First-principles data

Compound, Symmetry, System, Theory, Remark, Result, measured
ordered In0.5AlGa0.5O3, #146, +3% equibiaxial strain in (0001), BLYP+D3(BJ), -, electron band mass 0.28 m_e, -
GaTaCl8, #3, -, PBE+D3(BJ), -, theoretical energy band gap 2.71 eV, -
Sc2Ni21B6, Fm-3m, -, DFT-PBE, -, maximum local spin moment 0.000 μB, -
V9TlGe2, #47, -, DFT-PBE, -, maximum local spin moment 0.000 μB, -
GeVCSn, #156, in the GeSiCSn lattice, DFT-PBEsol, -, theoretical energy band gap 0.00 eV, -
ZnSnBr6, -, "nanosheet, biaxial in-plane strain ε = +4%", DFT (r2SCAN), -, theoretical lowest direct bandgap 2.469 eV, -
IrNi3Si4, #9, [001] axis strained uniaxially by +0.8%, DFT (r2SCAN), -, "density of states within about 0.4 eV of the Fermi energy 0.264 states/eV per atom; strain energy 0.665 meV atom⁻¹; uniaxial stress (+ tensile, − compressive) 2.120 GPa", -
Sn2SiGe3, #156, +0.75% equibiaxial strain in (0001), DFT-PBEsol, -, atomic volume 26.4 Å³ per atom, -
Al, -, -, DFT-PBEsol, -, incompressibility 84 GPa, bulk modulus = 75 GPa (293 K)
WMoS3Se, P3m1, -3% biaxial strain in the (0001) plane, DFT (LDA), -, theoretical energy band gap 0.75 eV, -
AgAlSeS, #24, -, MACE-MPA-0 (machine-learned potential), -, lowest optical-branch frequency at the BZ center (negative for an imaginary mode) 26.43 cm^-1, -
Ag3Ni3In2Sb2, #25, -, DFT (LDA), -, E_f 0.11 eV atom⁻¹, -
MgPbO2, -, nanosheet, hybrid DFT (HSE06), doubtful, electron affinity χ 1.82 eV, -
rock salt SnAs, -, -, DFT-PBE, -, atomic volume 24.4 Å³ per atom, -
wurtz-stannite Li2CdSnS4, -, "biaxially strained by +3.6% in the (001) plane, cell otherwise fixed", DFT-PBEsol, without LO-TO splitting, maximum zone-center phonon frequency (no LO-TO splitting) 359 cm^-1, -
ordered Na0.5Li0.5TaO3, #155, [1-100] axis strained uniaxially by +3%, vdW-DF-cx, -, theoretical lowest direct bandgap 2.894 eV, -
Pb2CuHgO4, #123, -, DFT-PBE, -, density of states within about 0.2 eV of the Fermi energy 0.106 states/eV per atom, -
ordered Cd0.25Zn0.75O, #8, -, vdW-DF2, -, theoretical energy band gap 0.45 eV, "Cd0.25Zn0.75O (alloy, P63mc): band gap = 2.46 eV (film, near-band-edge luminescence)"
Ni2AlO4, #227, -, DFT-PBE, -, net magnetization 0.43 μB per atom, -
WSiC2, #122, -2% equibiaxial strain in (001), MACE-MPA-0 (machine-learned potential), -, atomic volume 11.6 Å³ per atom, -
RbO, #71, -, DFT-PBE, -, electron band mass 0.69 m_e, -
ordered Mg0.5Zn0.5F2, #65, -, SevenNet-0 (machine-learned potential), -, atomic volume 11.8 Å³ per atom, -
AgInO2, #166, -, DFT-PBEsol, doubtful, density of states within about 0.2 eV of the Fermi energy 0.091 states/eV per atom, -
InGa4AlSb6, R3, -, PET-OMat-S+D3(BJ) (machine-learned potential), -, polycrystalline shear modulus in the Voigt-Reuss-Hill approximation 25.29 GPa; Young's modulus (Voigt–Reuss–Hill average) 64.61 GPa; C11 83.83 GPa; C12 34.68 GPa; C13 24.34 GPa; C33 101.1 GPa, -